DFT results

With WC, we obtain for Ba2ZrTiO6 (space group Fm-3m, cubic) (+1.5% [111] uniaxial strain) a computed band-gap energy of 2.3 eV. As measured, unstrained Ba2ZrTiO6 (alloy, Pm-3m) has a band gap of 3.3 eV (diffuse reflectance).
Calculations on Al6AsN5 (space group P31m) with B1WC yield a computed band-gap energy of 4.0 eV.
Calculations on Rh3Sn (space group Pm-3m, cubic) with vdW-DF3-opt2 yield a computed band-gap energy of 0.0 eV.
With HSE12s, we obtain for Cu3Si (space group P6_3/mmc, hexagonal) a computed band-gap energy of 0.0 eV.
Calculations on Sc2Zr2CoNiZn2 (space group I4mm, tetragonal) (under 2 GPa) with LDA yield a computed band-gap energy of 0.0 eV.
With GW (G0W0 from r2SCAN), we obtain for Ca3Sn2PbTe6 (space group C2/m, monoclinic) a computed band-gap energy of 0.7 eV.
With HSE06, we obtain for K4GaB3C4 (space group Imm2, orthorhombic) a computed band-gap energy of 0.0 eV.
With r²SCAN, we obtain for Be2ZnSe3 (space group Cc, monoclinic) a computed band-gap energy of 3.1 eV.
With HSE06, we obtain for Hf2ZrSe4Te2 (space group P3m1, trigonal) (under 3 GPa) a computed band-gap energy of 0.0 eV.
Calculations on TiTaRu4Al2 (space group P4/mmm, tetragonal) with optB88-vdW yield a computed band-gap energy of 0.0 eV.
Calculations on CsLi2Cl3 (space group Immm, orthorhombic) with HSE06 yield a computed band-gap energy of 6.7 eV.
With HSE06, we obtain for MoTi3CN (space group Amm2, orthorhombic) a computed band-gap energy of 0.0 eV.